compound; symmetry; system; theory; result; experiment
RuCuAl4; I422, #97; -; PBE; "cell length a 5.992 Å; unit cell dimension c 5.171 Å; ρ 4.875 g cm⁻³; mean nearest-neighbor separation 2.566 Å"; -
Fe3SiO5; Pmn21, #31; -; PBE+U; "cell length a 6.700 Å; b-axis length 4.639 Å; unit cell dimension c 6.638 Å"; -
double perovskite Gd2MnNiO6; -; -; PBE+U; "cell length a 5.345 Å; b-axis length 5.611 Å; unit cell dimension c 9.310 Å; β (conventional cell) 124.8 °"; a = 5.292, c = 9.222 Å (295 K, powder X-ray Rietveld, on the paper's own axes)
Pb3ZrTi2O9; Pm, #6; -0.5% uniaxial strain along [010]; PBEsol; "cell length a 5.814 Å; b-axis length 3.940 Å; unit cell dimension c 8.948 Å; ρ 7.979 g cm⁻³; mean nearest-neighbor separation 2.016 Å; smallest first-neighbour distance of zirconium 1.961 Å"; -
cesium hexachlororhenate; Fm-3m, #225; -; PBEsol; "cell length a 10.21 Å; ρ 4.144 g cm⁻³; mean nearest-neighbor separation 2.636 Å"; a = 10.258 Å (290 K, powder X-ray diffraction)
CuCd4As3; P-6m2, #187; at 2 GPa; PBEsol; "cell length a 4.689 Å; unit cell dimension c 8.580 Å; ρ 7.502 g cm⁻³; mean nearest-neighbor separation 2.713 Å; smallest first-neighbour distance of arsenic 2.584 Å; longest As–neighbour distance in the first coordination sphere 3.000 Å"; -
Rb3GdCl6; Fm-3m, #225; -; PBE+U; cell length a 11.57 Å; -
TaAl; P4/mmm, #123; -; PBEsol; "cell length a 2.803 Å; unit cell dimension c 4.171 Å; ρ 10.53 g cm⁻³; mean nearest-neighbor separation 2.803 Å; smallest first-neighbour distance of tantalum 2.803 Å; longest Ta–neighbour distance in the first coordination sphere 2.877 Å"; -
ScInN2; R-3m, #166; -2% biaxial strain in the (0001) plane; PBEsol; "cell length a 3.187 Å; unit cell dimension c 15.75 Å; ρ 6.754 g cm⁻³; mean nearest-neighbor separation 2.241 Å; smallest first-neighbour distance of nitrogen 2.222 Å; longest N–neighbour distance in the first coordination sphere 2.299 Å"; -
SrMnSi2O7; Cmcm, #63; -; PBE+U; "cell length a 5.350 Å; b-axis length 14.78 Å; unit cell dimension c 7.084 Å"; -
TiSiC2; R3m, #160; -1% uniaxial strain along [0001]; PBE; "cell length a 3.199 Å; unit cell dimension c 15.95 Å; ρ 3.523 g cm⁻³; mean nearest-neighbor separation 1.933 Å; smallest first-neighbour distance of silicon 1.899 Å; longest Si–neighbour distance in the first coordination sphere 1.934 Å"; -
SnGe; F-43m, #216; -; PBEsol; "cell length a 6.109 Å; ρ 5.574 g cm⁻³; mean nearest-neighbor separation 2.645 Å"; -
Hf3ZrN4; Cmmm, #65; +1% biaxial strain in the (001) plane; PBE; "cell length a 6.505 Å; b-axis length 9.190 Å; unit cell dimension c 3.194 Å; ρ 11.87 g cm⁻³; mean nearest-neighbor separation 2.266 Å; smallest first-neighbour distance of nitrogen 2.243 Å"; -
W3MoS3Se5; P3m1, #156; -1.2% biaxial strain in the (0001) plane; PBE+D3(BJ); "cell length a 3.191 Å; unit cell dimension c 25.19 Å; ρ 8.512 g cm⁻³; mean nearest-neighbor separation 2.464 Å; smallest first-neighbour distance of sulfur 2.408 Å; longest S–neighbour distance in the first coordination sphere 2.408 Å"; -
Na2ScBiSb; P4/nmm, #129; at 0.5 GPa; PBEsol; "cell length a 4.211 Å; unit cell dimension c 16.72 Å; ρ 4.724 g cm⁻³; mean nearest-neighbor separation 3.022 Å; smallest first-neighbour distance of bismuth 2.991 Å; longest Bi–neighbour distance in the first coordination sphere 3.446 Å"; -
hexagonal nickel(II) telluride; -; -3% uniaxial strain along [0001]; PBEsol; "cell length a 4.008 Å; unit cell dimension c 5.025 Å; ρ 8.850 g cm⁻³; mean nearest-neighbor separation 2.573 Å; smallest first-neighbour distance of tellurium 2.633 Å; longest Te–neighbour distance in the first coordination sphere 2.633 Å"; "unstrained NiTe (hP4, P63/mmc): a = 3.98 Å; unstrained NiTe (imgreite, P63/mmc): density 8.47 g/cm³ (calculated from X-ray cell)"
Ti3CN2; Immm, #71; -1.2% biaxial strain in the (010) plane; r2SCAN; "cell length a 2.981 Å; b-axis length 4.284 Å; unit cell dimension c 8.969 Å; ρ 5.325 g cm⁻³; mean nearest-neighbor separation 2.101 Å; smallest first-neighbour distance of carbon 2.097 Å"; -
LaMnPS; P4/nmm; at 4 GPa; PBEsol; "cell length a 3.757 Å; unit cell dimension c 9.837 Å; ρ 6.143 g cm⁻³; mean nearest-neighbor separation 2.530 Å; smallest first-neighbour distance of lanthanum 2.898 Å; longest La–neighbour distance in the first coordination sphere 3.299 Å"; -
GeSi5N8; Pm, #6; +2% uniaxial strain along [100]; PBE; "cell length a 7.871 Å; b-axis length 2.949 Å; unit cell dimension c 7.732 Å; ρ 3.492 g cm⁻³; mean nearest-neighbor separation 1.754 Å; smallest first-neighbour distance of nitrogen 1.725 Å"; -
WSiC2; P3m1, #156; -; PBEsol; "cell length a 3.098 Å; unit cell dimension c 22.03 Å; ρ 8.559 g cm⁻³; mean nearest-neighbor separation 1.940 Å; smallest first-neighbour distance of carbon 1.888 Å; longest C–neighbour distance in the first coordination sphere 2.093 Å"; -
D022-TiGa3; -; -3% uniaxial strain along [110]; PBE; "cell length a 3.749 Å; unit cell dimension c 8.874 Å; ρ 6.848 g cm⁻³; mean nearest-neighbor separation 2.608 Å; smallest first-neighbour distance of titanium 2.608 Å; longest Ti–neighbour distance in the first coordination sphere 2.904 Å"; unstrained TiGa3 (I4/mmm): a = 3.795, c = 8.748 Å (diffraction)
HfZr2N3; P-3m1, #164; -1.2% uniaxial strain along [11-20]; r2SCAN; "cell length a 3.220 Å; unit cell dimension c 15.93 Å; ρ 9.431 g cm⁻³; mean nearest-neighbor separation 2.257 Å; smallest first-neighbour distance of hafnium 2.227 Å; longest Hf–neighbour distance in the first coordination sphere 2.249 Å"; -
Pt2Si3C3Sn2; P3m1; -1.2% biaxial strain in the (11-20) plane; rVV10; "cell length a 3.242 Å; unit cell dimension c 16.61 Å; ρ 8.122 g cm⁻³; mean nearest-neighbor separation 2.086 Å; smallest first-neighbour distance of tin 2.141 Å; longest Sn–neighbour distance in the first coordination sphere 2.236 Å"; -
Ta3Nb3Ge2; R32, #155; +0.75% uniaxial strain along [0001]; PBEsol; "cell length a 7.207 Å; unit cell dimension c 8.918 Å; ρ 12.01 g cm⁻³; mean nearest-neighbor separation 2.631 Å; smallest first-neighbour distance of niobium 2.557 Å; longest Nb–neighbour distance in the first coordination sphere 3.149 Å"; -
Sc2InAl2N5; R-3m, #166; +1.5% biaxial strain in the (0001) plane; PBEsol; "cell length a 3.123 Å; unit cell dimension c 37.52 Å; ρ 5.168 g cm⁻³; mean nearest-neighbor separation 2.166 Å; smallest first-neighbour distance of indium 2.303 Å; longest In–neighbour distance in the first coordination sphere 2.303 Å"; -
Hg2O; Pn-3m; at 0.5 GPa; r2SCAN; "cell length a 5.175 Å; ρ 9.995 g cm⁻³; mean nearest-neighbor separation 2.241 Å; smallest first-neighbour distance of mercury 2.241 Å; longest Hg–neighbour distance in the first coordination sphere 2.241 Å; ΔV/V -0.957 %"; -
AlB2-type NbB2; P6/mmm; -1.2% biaxial strain in the (0001) plane; PBEsol; "cell length a 3.059 Å; unit cell dimension c 3.319 Å; ρ 7.071 g cm⁻³; mean nearest-neighbor separation 1.985 Å; smallest first-neighbour distance of boron 1.766 Å; longest B–neighbour distance in the first coordination sphere 1.766 Å"; "unstrained NbB2 (hexagonal, P6/mmm): density 6.98 g/cm³; unstrained NbB2 (ε, hexagonal, P6/mmm): a = 3.089, c = 3.303 Å"
GaAl2F9; P4/mmm, #123; -1.5% uniaxial strain along [110]; PBEsol; "cell length a 3.699 Å; unit cell dimension c 11.07 Å; ρ 3.232 g cm⁻³; mean nearest-neighbor separation 1.831 Å; smallest first-neighbour distance of gallium 1.849 Å; longest Ga–neighbour distance in the first coordination sphere 1.926 Å"; -
indium monoselenide; -; freestanding sheet; PBEsol; "cell length a 4.017 Å; b-axis length 11.08 Å; mean nearest-neighbor separation 2.650 Å; thickness t measured between outermost atomic centres 3.374 Å"; -
GeSi4C5; Cm, #8; +3% biaxial strain in the (100) plane; r2SCAN; "cell length a 16.36 Å; b-axis length 3.168 Å; unit cell dimension c 4.603 Å; ρ 3.553 g cm⁻³; mean nearest-neighbor separation 1.837 Å; smallest first-neighbour distance of germanium 1.979 Å"; -
τ-MnAl; P4/mmm; -; PBE; "cell length a 2.751 Å; unit cell dimension c 3.495 Å; ρ 5.145 g cm⁻³; mean nearest-neighbor separation 2.615 Å"; "a = 2.773, c = 3.608 Å (powder, synchrotron X-ray diffraction); MnAl (τ (L1_0), P4/mmm): density 5.2 g/cm³"
TiVO4; Cm, #8; -; PBE; "cell length a 12.14 Å; b-axis length 3.753 Å; unit cell dimension c 6.538 Å; ρ 3.790 g cm⁻³; mean nearest-neighbor separation 1.834 Å; β (conventional cell) 106.6 °"; -